Computed values

According to DFT (PBE), SnPSe3 in C2/m (remark: doubtful: the gap is so narrow that the bands may be inverted) has a directionally averaged hole effective mass (harmonic mean) of 0.400 m_0.
At the rigid-ion Morse (force field) level, anatase TiO2 in I41/amd shows a G_Hill of 80.13 GPa, a Young's modulus (Voigt–Reuss–Hill average) of 210.7 GPa, an energy relative to the P3121 phase of -28.13 meV atom⁻¹, a VRH Poisson's ratio of 0.315, a vL (polycrystal) of 8.744 km/s and a shear sound speed (polycrystalline) of 4.548 km/s. Experiment gives TiO2 (phase not stated) a Poisson's ratio of 0.268 (single crystal). Experiment gives TiO2 (rutile, P42/mnm) a shear modulus of 111.5 GPa (polycrystal, 298 K), a longitudinal speed of sound of 9.253 km/s (single crystal, 298 K, Hill average from single-crystal constants, ultrasonic pulse) and a transverse speed of sound of 5.138 km/s (single crystal, 298 K, Hill average from single-crystal constants, ultrasonic pulse). Experiment gives TiO2 (tetragonal) a Young's modulus of 283 GPa.
According to DFT (PBEsol), HfNbN2 (hafnium niobium nitride) in P4/mmm ([100] axis strained uniaxially by +1%) has a DOS near EF (about ±0.2 eV) of 0.426 states/eV per atom and a longitudinal stress in uniaxial tension (+) or compression (−) of 2.736 GPa.
At the PET-MAD-S 1.6 (machine-learned potential) level, Sc2InN3 (scandium indium nitride) in P-3m1 (+2.4% equibiaxial strain in (0001)) shows a mean atomic volume of 12.1 Å³/atom.
According to DFT (PBE), LaTiNO2 in I2_12_12_1 has a ΔEf of -2.69 eV per atom.
At the PET-MAD-S 1.6 (machine-learned potential) level, Ag2CdSiSe4 in I-4 shows a G_Hill of 12.22 GPa, a Young's modulus (Voigt–Reuss–Hill average) of 33.95 GPa, a single-crystal elastic constant C11 of 63.07 GPa, a single-crystal elastic constant C12 of 46.79 GPa, a single-crystal elastic constant C13 of 45.02 GPa and a single-crystal elastic constant C33 of 57.81 GPa.
At the DFT (PBE) level, Pt5Ni3Ge2Si6 in Pm (+1.5% uniaxial strain along [100]) shows a mean atomic volume of 14.7 Å³/atom.
At the DFT (PBEsol) level, Ba2LaNbO6 in C2/m (+1% biaxial strain in the (001) plane) shows a maximum first-shell bond length around barium of 2.831 Å and an ε⊥ (normal to the (001) plane) of -1.006 %.
At the SCAN level, lithium manganese(II) phosphate (LiMnPO4) in R-3 (remark: not the ground state) shows a highest spin magnetic moment among all atomic sites of 4.544 μB. Experimentally, LiMnPO4 (olivine, Pnma) has an ordered moment of 4.29 μB (for Mn).
According to HSEsol, a sheet of GeBi2Se2Te2 has a computed minimum direct band gap of 0.915 eV.
At the DFT (PBEsol) level, a sheet of elemental silicon (Si) shows a workfunction of 4.65 eV.
According to SevenNet-l3i5 (machine-learned potential), the Y-Ta-Ag-Cu compound YTaAg2Cu8 in R3m (-2% equibiaxial strain in (0001)) has a mean atomic volume of 14.1 Å³/atom.